* monoclinic MgZnSnO4 in Cm, S-on-O substitution (SO) (site 5 of 6), site fraction 1/16: revM11 calculated gap between the highest occupied and lowest unoccupied levels 6.949 eV
* orthorhombic La4Cd2Zn2SbP3O4 in Fmm2: r²SCAN (remark: doubtful: it includes the strain energy of another functional's geometry) enthalpy of mixing ΔH_mix from the P-4m2 end members La2CdZnSb2O2 and La2CdZnP2O2 13.23 meV per atom
* tetragonal TaPd2 in I4/mmm: optPBE-vdW average volume per atom 16.3 Å^3/atom; vs measured: TaPd2 (Immm): volume 15.36 Å³/atom (diffraction)
* hexagonal Y3NiSn5 (10-10) surface in P-62m, slab thickness = 6.6 Å: PBEsol electron work function 3.22 eV
* rhombohedral Al (10-11) surface in R-3m, slab thickness = 12.2 Å: PBEsol near-Fermi-level density of states (DOS, window half-width ≈ 0.2 eV) 0.437 states/eV per atom
* Cd7S6Se in P1, In substituting for Cd (site 4 of 7), 1 in 14: r²SCAN substitution energy 0.96 eV
* cubic LiO2 (0 0 1) surface in Pa-3, slab thickness = 4.8 Å: PBEsol electron work function 5.38 eV
* Sc4BBrCl4 in C2/m: vdW-DF3-opt2 near-Fermi-level density of states (DOS, window half-width ≈ 0.2 eV) 0.451 states/eV per atom
* rhombohedral VTa2NbC4 in R-3m: r²SCAN calculated band-gap energy 0.00 eV
* orthorhombic Sr2Cu2Zn (1 0 0) surface in Immm, slab thickness = 4.2 Å: r²SCAN (remark: doubtful) electron work function 2.45 eV
* triclinic Zn4Hf3SnO12 in P-1: LAK (remark: doubtful: it includes the strain energy of another functional's geometry) enthalpy of mixing ΔH_mix from the Pnma end members ZnHfO3 and ZnSnO3 -0.178 meV per atom
* monoclinic Ti2GeWC4 in Cm: HSE06 calculated band-gap energy 0.00 eV
* monoclinic La2Sn5 in P2/m, neutral Sn-site vacancy (VSn) (site 2 of 6), 28-atom supercell, La-rich conditions: PBEsol defect formation energy 0.30 eV
* orthorhombic Mg2Ag5Cu in Pbam, Au-on-Mg substitution (AuMg), site fraction 1/8: vdW-DF3-opt2 (remark: doubtful: it includes the strain energy of another functional's geometry) substitution energy 0.42 eV
* cubic MoNi5 in F-43m, Pb-on-Mo substitution (PbMo), site fraction 1/4: PBEsol substitution energy 1.10 eV
* AgAlTe2 in I-42d: HSE06 unit-cell edge length a 6.387 Å, cell length c 12.09 Å; vs measured: a = 6.309, c = 11.85 Å (chalcopyrite, 298 K)